DFT results

Sn5Ge4Si7 (Pm), neutral Ge vacancy (site 3 of 4), 32-atom cell by PBEsol => calculated energy gap between occupied and unoccupied states 0.000 eV
ZrTi₂SnSe₈, two-dimensional crystal by mTASK => ionization energy 5.89 eV
Ba₄BiSe₂ (I4₁/amd, No. 141), La(Ba), 1 in 16 by WC (remark: doubtful: it includes the strain energy of another functional's geometry) => substitutional energy 0.75 eV
CoPtZn₂ (Fm-3m, No. 225), Cu(Zn), 1 in 16 by vdW-DF2 (remark: doubtful) => spin polarization ratio near the Fermi energy -19.64 %, total magnetic moment per cell 1.672 μ_B, maximum spin magnetic moment on a single atom 0.250 μ_B
BaSn₂Te₃ (Pmc2₁, No. 26), (110) slab, 12.3 Å film by PBEsol => conduction band minimum below the vacuum level 4.19 eV
InGaAl4P6 (P3m1), Zn substituting for In, 1 in 4 by r2SCAN (remark: doubtful: the moment doesn't fit the electron count, so bands are partly filled on this k-mesh) => total magnetic moment per cell 0.556 μ_B, maximum spin magnetic moment on a single atom 0.084 μ_B
Co₂Ni₃As₂, film with its surfaces parallel to the (010) planes, about 11 Å thick (on the ordered crystal's own axes), with Mn for the outermost Co by PBEsol => vacuum work function 3.96 eV
CaTiSb2 (R3m), Ag substituting for Ca, 1 in 7 by r2SCAN => substitutional energy 2.57 eV
Sc₄RhInGa₂ (R-3m, No. 166), (10-10) slab, 4.1 Å film by PBEsol => N(E) within ~0.2 eV of EF 1.087 states/eV per atom
NiCu₂Al (R3m, No. 160) by LDA (remark: doubtful: it includes the strain energy of another functional's geometry) => ΔHf -0.08 eV/atom
CaMn₂NAs (Cmcm, No. 63), V(N)×, 30-atom cell, from the pure elements by r2SCAN => formation energy E_f 3.07 eV
CaIn₂SnTe₄ (P2/m, No. 10), Pb(In) (site 2 of 2), 1 in 8 by BEEF-vdW => N(E) within ~0.4 eV of EF 0.445 states/eV per atom
CsNaHgTe₂ (I-4m2, No. 119), Te(Hg)×, 45-atom cell, from the pure elements by rSCAN (remark: doubtful: it includes the strain energy of another functional's geometry) => formation energy E_f 1.16 eV
edgarite (Nb₃FeS₆) (P6₃22, No. 182), V(Nb)× (site 1 of 2), 40-atom cell by r2SCAN => mean outward NN displacement Δr around the defect -0.010 angstrom, maximum host-atom displacement 0.134 angstrom
V₅Al₂ (C2/m, No. 12), (100) slab, 9.1 Å film by r2SCAN => avg. NN distance rNN 2.507 angstrom, slab thickness between the outermost nuclei 7.865 angstrom, closest atom–atom distance 2.427 angstrom
PtPd₃Ni₄ (C2/m, No. 12), Au(Pd) (next to 8 Ni and 4 Pd), 1 in 12 by BEEF-vdW (remark: doubtful: the average over energy may be far from the value at the Fermi level itself, and can even change the other way) => spin polarization ratio near the Fermi energy -57.00 %
ordered CuGa₀.₅Al₀.₅Te₂ (I-42m, No. 121), Zn(Cu), 1 in 8 by r2SCAN => calculated widest DOS gap near the Fermi level EF 0.456 eV, calculated energy gap between occupied and unoccupied states 0.000 eV; vs experiment: CuGa0.5Al0.5Te2 (alloy, I-42d): band gap = 1.42 eV (nanostructure)
D022 titanium trialuminide (I4/mmm, No. 139), As(Al) (site 1 of 2), 1 in 27 by r2SCAN+rVV10 => N(E) within ~0.4 eV of EF 0.353 states/eV per atom
BiTe₂Br₄ (P-1, No. 2), I(Te) (site 2 of 2), 1 in 8 by HSEsol (remark: doubtful) => calculated widest DOS gap near the Fermi level EF 0.720 eV
hexagonal beta-CuCNS, Sb(Cu), 1 in 8 by HSE06 (remark: doubtful: it includes the strain energy of another functional's geometry) => substitutional energy 3.14 eV
TiCo (Pnma), (010) surface, 8.1 Å film by HSE06 (remark: doubtful: it includes the strain energy of another functional's geometry) => surface energy per unit area 2.52 J m⁻²
La2GeI2 (R-3m), sheet, 3 layers by HISS => calculated direct band gap 0.936 eV
ordered Sc₀.₆Al₀.₄N (R-3m, No. 166), S(N) (site 3 of 3), 1 in 20 by PBEsol => substitutional energy 2.03 eV
Pt₃PdCo₂Si₆ (Pmm2, No. 25) by SOGGA => ΔHf -0.68 eV/atom
Sr₂AgGa₃ (Fmmm, No. 69), Zn(Ga) (site 1 of 2), 1 in 18 by vdW-DF-C09 => N(E) within ~0.4 eV of EF 0.593 states/eV per atom
ordered Zr₀.₃₇₅Ti₀.₆₂₅N (F222, No. 22) by optB86b-vdW => N(E) within ~0.4 eV of EF 0.437 states/eV per atom
CuNbO3 (P-1) by r2SCAN (remark: doubtful) => hole effective mass (harmonic mean over directions) 1.625 mₑ
Sc₂HfB₆ (P6/mmm, No. 191), Cᵢ×, 27-atom cell, from the pure elements by rMS-RPBEl (remark: doubtful: it includes the strain energy of another functional's geometry) => formation energy E_f 3.71 eV
Nb₂V₃W₃ (Cmmm, No. 65) by r2SCAN+SOC => calculated Eg 0.00 eV
CoNi7Si2Ge2 (Pm), Ga substituting for Si (next to 10 Ni), 1 in 4 by PBEsol => N(E) within ~0.4 eV of EF 0.491 states/eV per atom
PtPd₆Ag (P4/mmm, No. 123) by HSE06 => N(E) within ~0.4 eV of EF 1.091 states/eV per atom
ZrVAg (P4/nmm, No. 129), (101) slab, 11.8 Å film by HSE06 => vacuum work function 3.87 eV